Task: estimate the mBJ result for substitutional Ag on the Sn site (Ag_Sn) in SnZnTe2 (#6) (12.5% Ag).
Answer: computed largest E_g near the Fermi energy 0.282 eV and computed HOMO-LUMO energy gap ΔE_HL 0.000 eV

Q: What does PBE give for Lu2TaNbO8 (#3)?
A: The computed largest E_g near the Fermi energy is 3.586 eV and the computed HOMO-LUMO energy gap ΔE_HL is 3.586 eV.

Q: What does PW91 give for substitutional Ta on the W site (Ta_W) in a sheet of Cu2WP2Cl2 (1 in 4)?
A: The computed largest E_g near the Fermi energy is 0.517 eV.

Task: estimate the HSE06+D3(BJ) result for substitutional Cl on the O site (Cl_O) (next to 1 Sn and 1 Zr) in Ba2ZrSnO6 (#123) (1 in 24).
Answer: computed largest E_g near the Fermi energy 4.029 eV and computed HOMO-LUMO energy gap ΔE_HL 0.000 eV
When undoped BaZr0.5Sn0.5O3 (alloy, Pm-3m) is measured, the band gap is 4.2 eV (UV-vis diffuse reflectance at room temperature).

Q: What does PBEsol give for CuCoTiO4 (#74)?
A: The computed largest E_g near the Fermi energy is 0.436 eV and the computed HOMO-LUMO energy gap ΔE_HL is 0.436 eV.

Task: estimate the PBEsol result for substitutional Hg on the Cd site (Hg_Cd) in ordered Cd0.5Zn0.5Te (#115) (1 in 8).
Answer: computed largest E_g near the Fermi energy 0.565 eV and computed HOMO-LUMO energy gap ΔE_HL 0.565 eV

Q: What does HSE06 give for ilmenite-type cobalt titanate (remark: doubtful)?
A: The computed largest E_g near the Fermi energy is 3.286 eV.
In experiments on it, the band gap is 2.25 eV.

Task: estimate the HSE06@PBE result for substitutional P on the O site (P_O) (site 1 of 5) in HfWO5 (#26) (10% P).
Answer: computed largest E_g near the Fermi energy 1.954 eV, computed HOMO-LUMO energy gap ΔE_HL 1.954 eV, net magnetic moment of the simulation cell (spin only) 1 μ_B and maximum local spin moment 0.316 μ_B

Q: What does HSEsol give for substitutional As on the Se site (As_Se) in Mg6S5Se (#156) (1 in 4)?
A: The computed largest E_g near the Fermi energy is 2.138 eV and the computed HOMO-LUMO energy gap ΔE_HL is 0.000 eV.

Q: What does r²SCAN+rVV10 give for the neutral O vacancy (V_O) in calcite calcium carbonate (#167) (40-atom cell)?
A: The computed largest E_g near the Fermi energy is 3.700 eV and the computed HOMO-LUMO energy gap ΔE_HL is 3.700 eV.

Q: What does HSE06@PBE give for neutral antisite Au on the Ag sublattice (Au_Ag) in AgAuO (#67) (24-atom cell)?
A: The computed largest E_g near the Fermi energy is 1.579 eV and the computed HOMO-LUMO energy gap ΔE_HL is 1.579 eV.

Task: estimate the PBE0@PBE result for zincblende aluminum phosphide (#216).
Answer: computed largest E_g near the Fermi energy 2.914 eV and computed HOMO-LUMO energy gap ΔE_HL 2.914 eV
As measured, it has a band gap of 2.45 eV (300 K, indirect absorption edge).

Task: estimate the PBE0 result for Fe substituting for Ti in BaPbTi2O6 (Imm2) (25% Fe) (remark: doubtful).
Answer: computed largest E_g near the Fermi energy 1.656 eV

Task: estimate the PBE+D3 result for MgSiO3 (C2/m).
Answer: computed largest E_g near the Fermi energy 4.354 eV and computed HOMO-LUMO energy gap ΔE_HL 4.354 eV
In experiments on MgSiO3 (enstatite, Pbca), the band gap is 8.8 eV (300 K, normal-incidence specular reflectance).

Q: What does HSEsol give for substitutional N on the O site (N_O) (next to 2 Zr) in Pb2ZrTiO6 (PZT 50/50) (#6) (1 in 18)?
A: The computed largest E_g near the Fermi energy is 1.439 eV, the computed HOMO-LUMO energy gap ΔE_HL is 1.386 eV, the net magnetic moment of the simulation cell (spin only) is 1 μ_B and the maximum local spin moment is 0.541 μ_B.

Task: estimate the LDA result for S substituting for N (site 2 of 4) in Sc6InN7 (C2/m) (1 in 14).
Answer: computed largest E_g near the Fermi energy 0.396 eV and computed HOMO-LUMO energy gap ΔE_HL 0.000 eV